{"formula": "hexagonal ZnKP", "sg": "P-6m2, #187", "xc": "r2SCAN0+SOC", "calculated smallest direct gap [eV]": 2.495}
{"formula": "COTe", "sg": "R3m", "xc": "r2SCAN+D3(BJ)", "elastic constant C33 [GPa]": 31.26, "elastic constant C44 [GPa]": 3.01, "Poisson's ratio (Hill average)": 0.236}
{"formula": "monoclinic Y6As2SbBi3", "sg": "C2/m, #12", "xc": "r²SCAN", "volume [Å³ per atom]": 28.9}
{"formula": "hexagonal In3AgIr2Y3", "sg": "P-62m, #189", "xc": "r²SCAN", "volume [Å³ per atom]": 21.8}
{"formula": "Al2PSb", "sg": "I-42d", "case": "-1.6% uniaxial strain along [100]", "xc": "HSE06", "calculated smallest direct gap [eV]": 1.865, "hole mass (harmonic mean over directions) [m_e]": 0.305, "energy relative to the unstrained cell [meV/atom]": 1.474, "uniaxial stress, positive in tension [GPa]": -1.176}
{"formula": "orthorhombic CaSr2Se3", "sg": "Cmcm, #63", "case": "+1.12% shear strain between [001] and [010]", "xc": "HSE06", "calculated smallest direct gap [eV]": 2.747, "hole mass (harmonic mean over directions) [m_e]": 0.387, "energy relative to the unstrained cell [meV/atom]": 0.249, "shear stress [GPa]": 0.246}
{"formula": "monoclinic Ni3Si4", "sg": "C2/m, #12", "xc": "r²SCAN", "lattice constant a [Å]": 10.78, "lattice constant b [Å]": 3.612, "lattice constant c [Å]": 4.633, "density [g/cm³]": 5.482, "mean distance to the nearest neighbour [Å]": 2.304, "β of the conventional cell [°]": 104.3}
{"formula": "monoclinic Co6Hf4Mg3Li", "sg": "Pm, #6", "xc": "HSE06", "volume [Å³ per atom]": 15.5}
{"formula": "rhombohedral CuCo4Ti3", "sg": "R-3m, #166", "xc": "PET-OMat-S (machine-learned potential)", "elastic constant C44 [GPa]": 36.97, "Poisson's ratio (Hill average)": 0.381, "longitudinal speed of sound in a polycrystal [km/s]": 5.574, "transverse speed of sound in a polycrystal [km/s]": 2.448, "elastic Debye temperature [K]": 354.8}
{"formula": "orthorhombic MgGe6", "sg": "Cmcm, #63", "case": "on the lattice of NaGe6", "xc": "r²SCAN", "mean distance to the nearest neighbour [Å]": 2.592, "mean distance from the Mg site to its 14 nearest neighbours [Å]": 3.442}
{"formula": "tetragonal BaSiN2", "sg": "I-42d, #122", "measured": "BaSiN2 (Cmce): volume = 15.09 Å³/atom (150 K, diffraction)", "xc": "MACE-MPA-0 (machine-learned potential)", "volume [Å³ per atom]": 14.6}
{"formula": "trigonal GaVMoC", "sg": "P-3m1, #164", "xc": "PBEsol", "lowest optical phonon at the zone centre (negative if imaginary) [cm⁻¹]": 92.50}
{"formula": "tetragonal SnZn2La5", "sg": "I4/mcm, #140", "measured": "volume = 31.06 Å³/atom (293 K, diffraction)", "xc": "PET-OMat-S (machine-learned potential)", "volume [Å³ per atom]": 30.8}
{"formula": "tetragonal Cr4Ta5", "sg": "I4/mmm, #139", "xc": "SevenNet-0 (machine-learned potential)", "remark": "without LO-TO splitting", "highest zone-center phonon [cm⁻¹]": 177}
{"formula": "orthorhombic Ni2Ru3Mo", "sg": "Amm2, #38", "case": "-2% uniaxial strain along [100]", "xc": "HSE06", "calculated band gap [eV]": 0.00}
{"formula": "R-phase bismuth iron oxide", "case": "+5.4% shear strain between [0001] and [11-20]", "xc": "HSE06", "remark": "doubtful: two programs disagree under PBEsol", "electron effective mass [electron masses]": 2.06}
{"formula": "orthorhombic ordered AgGe0.5Si0.5Te2", "sg": "Fmm2, #42", "case": "-1% uniaxial strain along [001]", "xc": "PET-OMat-S (machine-learned potential)", "volume [Å³ per atom]": 31.8}
{"formula": "chalcopyrite silver aluminum ditelluride", "case": "at 1.5 GPa", "measured": "AgAlTe2 (I-42d) at ambient pressure: volume = 29.31 Å³/atom (diffraction)", "xc": "r²SCAN", "volume [Å³ per atom]": 29.8}
{"formula": "monoclinic SnCaBr4", "sg": "C2/m, #12", "xc": "rev-vdW-DF2", "electron effective mass [electron masses]": 0.56}
{"formula": "tetragonal Al3Ir2", "sg": "I4/mmm, #139", "xc": "PBEsol", "volume [Å³ per atom]": 13.9}
{"formula": "rhombohedral Mg3Pb2S4Se", "sg": "R3m, #160", "xc": "WC", "remark": "doubtful: it includes the strain energy of another functional's geometry", "formation energy [eV per atom]": -0.95}
{"formula": "tetragonal NiSr2O4", "sg": "I4/mmm, #139", "case": "no spin", "xc": "LDA", "density of states within about 0.4 eV of the Fermi level [states/eV per atom]": 1.107}
{"formula": "orthorhombic GaRu8Ge2", "sg": "Immm, #71", "xc": "PET-OMat-S (machine-learned potential)", "formation energy [eV per atom]": 0.13}
{"formula": "rhombohedral Pb2Ru3VNb", "sg": "R3m, #160", "xc": "AM05", "density of states within about 0.2 eV of the Fermi level [states/eV per atom]": 0.159}
{"formula": "tetragonal CdRb2GeTe4", "sg": "I-42m, #121", "xc": "HSE06", "volume [Å³ per atom]": 36.8}
{"formula": "NaClF", "sg": "I4/mmm", "xc": "mBEEF", "electron effective mass [electron masses]": 1.19}
{"formula": "Co5PdAl6", "sg": "Cmmm", "case": "+0.5% uniaxial strain along [010]", "xc": "r²SCAN", "magnetic moment [μB per atom]": 0.20}
{"formula": "monoclinic MoNb2TaC4", "sg": "Cm, #8", "xc": "r²SCAN", "formation energy [eV per atom]": -0.52}
{"formula": "hexagonal SnTaSe2", "sg": "P63/mmc, #194", "xc": "r2SCAN+SOC", "volume [Å³ per atom]": 23.6}
{"formula": "monoclinic H4MnO2Cl2", "sg": "C2/m, #12", "xc": "LDA+U", "remark": "not the ground state", "hole mass (harmonic mean over directions) [m_e]": 1.327, "largest spin moment on one atom [μB]": 4.513}
{"formula": "alpha-elemental bismuth", "case": "+0.75% shear strain between [1-100] and [11-20]", "xc": "WC", "remark": "doubtful: the k-mesh, or the interpolation on it, may be too coarse", "density of states within about 0.2 eV of the Fermi level [states/eV per atom]": 0.119}
{"formula": "C6F4Cl2", "sg": "P21/c", "xc": "r2SCAN+D3(BJ)", "electron effective mass [electron masses]": 0.72}